First-principles data

HSE run on LaTlSe2 (P-3m1, #164) finished: cell volume per atom = 32.9 Å^3/atom
r²SCAN run on Bi3Sr2 (Pnna, #52) finished: cell volume per atom = 35.8 Å^3/atom; vs measured: volume = 35.03 Å³/atom (diffraction)
r²SCAN run on Cu3Co4Gd12 (Immm, #71) finished: cell volume per atom = 24.7 Å^3/atom
r²SCAN run on NbYSrBaO6 (F-43m, #216) finished: cell volume per atom = 14.8 Å^3/atom
GGA-PBE run on CaAg2O4 (I41/a, #88) finished: cell volume per atom = 13.2 Å^3/atom
r²SCAN run on Ti2ThN4 (Pbcn, #60) finished: cell volume per atom = 13.0 Å^3/atom
GGA-PBE run on Al3IrLu3Si2 (P-62m, #189) finished: cell volume per atom = 18.4 Å^3/atom
HSE run on Na2LiPS4 (P-42m) finished: cell volume per atom = 34.8 Å^3/atom